DFT results

- ZnInTlMgF6 (F-43m): HSE06 heat of formation -2.5 eV atom⁻¹
- CrTa5 (P-3m1): PBEsol compression modulus 211 GPa
- Al3Co5 (Im-3m): r2SCAN magnetization M 0.7 μB per atom
- Mg2Ba2P2O (I4/mmm): MACE-MPA-0 (machine-learned potential) compression modulus 48 GPa
- PdLiKCl6 (P312), under biaxial strain of -0.8% in the (11-20) plane: r2SCAN strain component in the direction normal to (11-20) 0.721 %
- Al7NP3As3 (R3m): PBEsol (remark: without LO-TO splitting) highest-frequency Γ mode without LO–TO splitting 688 cm^-1
- MoV2Ti (Fm-3m), same cell size and shape as TiNb2Mo: LDA+SOC density of electronic states g(E) within roughly 0.2 eV on either side of the Fermi level 2.133 states/eV per atom, maximum local spin moment 0.001 μB
- SiC (P-6m2), at p = 2 GPa: GFN1-xTB (tight binding) mean atomic volume 15 Å³ per atom; vs observed: SiC (R3m) at ambient pressure: volume = 10.33 Å³/atom (diffraction)
- Mg3STe2 (P-3m1), (10-10) biaxial strain, ε_∥ = +2%, ε_⊥ = 0: HSE06 (remark: without LO-TO splitting) highest-frequency Γ mode without LO–TO splitting 297 cm^-1
- D022 Pt3V, [110] axis strained uniaxially by +1.5%: PET-OMat-S (machine-learned potential) energy difference ΔE with respect to the unstrained lattice 2.784 meV/atom, uniaxial stress σ (positive in tension) 3.823 GPa
- HgNiRhSc (F-43m): HSE06 density of electronic states g(E) within roughly 0.2 eV on either side of the Fermi level 0.503 states/eV per atom, average Fermi velocity 3.908 10⁵ m/s, stiffness matrix element C11 123.2 GPa, stiffness matrix element C12 157.3 GPa, stiffness matrix element C44 63.37 GPa
- AuLa3S6 (P-1), (001) biaxial strain, ε_∥ = -3.6%, ε_⊥ = 0: HSE06 calculated band gap 1.6 eV
- In4NSbPAs (Cm), [010] axis strained uniaxially by +0.75%: PBEsol energy difference ΔE with respect to the unstrained lattice 0.166 meV/atom, uniaxial stress σ (positive in tension) 0.371 GPa
- MgCdSTe (Pmm2), under biaxial strain of -1.5% in the (100) plane: PBEsol (remark: without LO-TO splitting) highest-frequency Γ mode without LO–TO splitting 336 cm^-1
- RuSn2 (I4/mcm), +0.8% biaxial strain in the (100) plane: HSE06 calculated band gap 0.0 eV
- rhombohedral Al4C3, (11-20) biaxial strain, ε_∥ = +1.5%, ε_⊥ = 0: SCAN+rVV10 calculated band gap 1.5 eV; vs observed: unstrained Al4C3 (R-3m): band gap = 2.3 eV (single crystal, optical absorption)